Simulation summary

VGe3 [Pm-3n], -1.5% uniaxial strain along [111]
functional: PBE
remark: doubtful
electron spin polarization in an energy window around E_F: -36.82 %

orthorhombic Li2AgSb [Cmcm]
functional: revPBE+D3(BJ)
calculated E_g^dir: 0.245 eV

orthorhombic MoFe2B4 [Immm], ε_[001] = +1.5%, uniaxial
functional: LDA (VWN)
electronic density of states near the Fermi level (within about 0.2 eV): 0.582 states/eV per atom
electron spin polarization in an energy window around E_F: -60.30 %
maximum spin magnetic moment on a single atom: 0.691 μB

hexagonal RbZnCO3F [P-6m2]
functional: PBE+D3
volume: 13.8 Å³/atom

cubic Rb2MnHgF6 [Fm-3m]
functional: SevenNet-l3i5 (machine-learned potential)
volume: 17.7 Å³/atom

marcasite iron ditelluride, ε_[010] = +1%, uniaxial
functional: PBE
E_strain: 1.367 meV/atom
uniaxial tensile stress (negative in compression): 2.035 GPa

tetragonal PbTi2SnO6 [P4/mmm]
functional: SevenNet-0 (machine-learned potential)
lowest q = 0 optical phonon frequency ν_opt (minus sign if imaginary): -201.1 1/cm

trigonal ordered HfS0.5Se1.5 [P3m1], (0001) in-plane biaxial strain of -1%
functional: PBE+D3(BJ)
ε_zz (z normal to the (0001) plane): 0.380 %

cubic vanadium [Im-3m]
functional: PBEsol
electronic density of states near the Fermi level (within about 0.2 eV): 1.714 states/eV per atom
⟨v_F⟩: 4.092 10⁵ m/s
m.p.: 2182 K
experiment: melting point = 1890 °C (rounded to nearest 10 C)

rock-salt TiC [Fm-3m]
functional: LDA
electronic density of states near the Fermi level (within about 0.2 eV): 0.150 states/eV per atom

trigonal HfTiTaN3 [P-3m1], (0001) in-plane biaxial strain of -0.75%
functional: LDA
remark: doubtful
E_strain: 1.828 meV/atom

rhombohedral P4Te3 [R-3m]
functional: LDA
remark: doubtful
electronic density of states near the Fermi level (within about 0.2 eV): 0.194 states/eV per atom

orthorhombic ordered Sn0.5Si0.5O2 [Cmmm], (100) in-plane biaxial strain of +0.8%
functional: PBE
E_strain: 1.874 meV/atom
avg. in-plane stress (+ = tension): 3.894 GPa

trigonal ordered Si0.5Ge0.5 [P3m1], (0001) in-plane biaxial strain of +0.8%
functional: PBE
lowest q = 0 optical phonon frequency ν_opt (minus sign if imaginary): 55.56 1/cm

tetragonal Sr2FeO3Cl [P4/nmm], FM ordering
functional: r2SCAN
calculated electronic band gap: 0.00 eV

LaGeAlTiO6 [F-43m]
functional: PBEsol
remark: without LO-TO splitting
highest optical phonon frequency at Γ: 837 1/cm

orthorhombic ordered W0.25Mo0.75SeTe [Imm2]
functional: rev-vdW-DF2
calculated electronic band gap: 0.72 eV

rhombohedral CrTiSiN [R3m], +2% biaxial strain parallel to (0001), zero out-of-plane strain
functional: PBEsol
calculated electronic band gap: 0.00 eV

PbSb2O6-type strontium metaantimonate, ε_[0001] = -3%, uniaxial
functional: PET-OMat-S (machine-learned potential)
volume: 14.7 Å³/atom
experiment: unstrained SrSb2O6 (P-31m): volume = 14.35 Å³/atom (294 K, diffraction)

tetragonal ordered Sn0.125Si0.375Ge0.5 [I-42m], [001], [110] shear strain component = +3.6%
functional: SevenNet-0 (machine-learned potential)
E_strain: 2.512 meV/atom
shear component of the stress tensor: 0.955 GPa

CaMgB8 [Pmn21], -1.5% biaxial strain in the (001) plane
functional: PET-OMat-S (machine-learned potential)
E_strain: 4.623 meV/atom
avg. in-plane stress (+ = tension): -5.465 GPa

osbornite (titanium nitride), (001) in-plane biaxial strain of +2.25%
functional: GFN1-xTB (tight binding)
lowest q = 0 optical phonon frequency ν_opt (minus sign if imaginary): 233.6 1/cm

CdI2-type hafnium diselenide, ε_[11-20] = -1%, uniaxial
functional: rev-vdW-DF2
volume: 24.7 Å³/atom

monoclinic La3ScO6 [Pm]
functional: SevenNet-l3i5 (machine-learned potential)
volume: 15.9 Å³/atom

orthorhombic ordered AuGaSe0.5Te1.5 [Fmm2]
functional: PBEsol
mass per unit volume: 8.827 g cm⁻³
average nearest-neighbor distance ⟨d_NN⟩: 2.640 angstrom
a: 6.565 angstrom
b: 11.72 angstrom
c: 9.729 angstrom
⟨d⟩ from the Au site to its 10 NNs: 3.235 angstrom

α-silicon nitride, +2.4% biaxial strain parallel to (0001), zero out-of-plane strain
functional: SevenNet-0+D3(BJ) (machine-learned potential)
E_strain: 20.06 meV/atom
avg. in-plane stress (+ = tension): 12.18 GPa

TiMoSe2Te2, sheet
functional: r2SCAN
electronic density of states near the Fermi level (within about 0.2 eV): 0.547 states/eV per atom

rhombohedral CuMnTe2 [R-3m]
functional: SevenNet-0 (machine-learned potential)
remark: without LO-TO splitting
highest optical phonon frequency at Γ: 170 1/cm

anhydrite (calcium sulfate)
functional: PBE
ΔH_f: -2.13 eV per atom
experiment: formation enthalpy = -1425.2 kJ/mol (single crystal, 298 K)

tetragonal ordered Hf0.25Ti0.25Zr0.5O2 [I-42m]
functional: PET-OMat-S (machine-learned potential)
volume: 11.2 Å³/atom

rhombohedral HfTaCSi [R3m]
functional: revTPSS
volume: 14.5 Å³/atom

LaYAl2O6 [R32]
functional: LDA
calculated E_g^dir: 4.606 eV